Computed values

When Pb2TeSe (space group P4/mmm) is calculated with r2SCAN, the a-axis lattice constant is 4.506 Å, the cell length c is 6.375 Å, the calculated density is 7.967 g/cc, the mean nearest-neighbour (NN) spacing is 3.186 Å and the average bond length from Te to its 6 closest atoms is 3.187 Å.
We ran PBE on LiYAlSi2 (space group Imm2) and found that its a-axis lattice constant is 4.029 Å, its lattice parameter b is 5.555 Å, its cell length c is 8.560 Å, its calculated density is 3.103 g/cc, its mean nearest-neighbour (NN) spacing is 2.648 Å and its minimum interatomic distance is 2.392 Å.
When HfSnS2Se2 (space group P2/m) is calculated with PBE+D3(BJ), the a-axis lattice constant is 5.907 Å, the lattice parameter b is 3.702 Å, the cell length c is 6.469 Å, the calculated density is 6.097 g/cc, the mean nearest-neighbour (NN) spacing is 2.606 Å and the lattice angle β of the conventional cell is 91.75 deg.
We ran r2SCAN on a sheet of BiSbSeTe2 and found that its a-axis lattice constant is 4.261 Å, its lattice parameter b is 7.408 Å, its mean nearest-neighbour (NN) spacing is 2.962 Å, its z_max − z_min of the atomic positions is 7.166 Å and its average bond length from Se to its 6 closest atoms is 3.077 Å.
We ran PBEsol on LaPd2In (space group P6_3/mmc) and found that its a-axis lattice constant is 4.626 Å, its cell length c is 9.210 Å, its calculated density is 9.077 g/cc, its mean nearest-neighbour (NN) spacing is 2.834 Å and its minimum interatomic distance is 2.768 Å. Experiment gives it a = 4.649, c = 9.362 Å (powder X-ray diffraction).
We ran PBE on B substituting for C (next to 4 Nb and 2 Ta) in Ta3Nb2C5 (space group I4/mmm) (10% B) and found that its a-axis lattice constant is 3.176 Å, its cell length c is 22.46 Å, its mean dopant–neighbour distance over the 6 closest atoms is 2.262 Å and its relative change in mean atomic volume is 0.738 %.
When the Pb_Ga defect in Sr2GaSbO6 (space group P4/mbm) (1/4 substitution) is calculated with PBEsol, the a-axis lattice constant is 5.591 Å, the cell length c is 8.245 Å, the mean dopant–neighbour distance over the 6 closest atoms is 2.143 Å and the relative change in mean atomic volume is 4.952 %.
When NbS2Cl2 (space group C2/m) is calculated with PBE+D3(BJ), the a-axis lattice constant is 6.209 Å, the lattice parameter b is 11.07 Å and the cell length c is 6.598 Å. Experimentally, it has a = 6.278, b = 11.091, c = 6.693 Å (crystal structure determination, on the paper's own axes).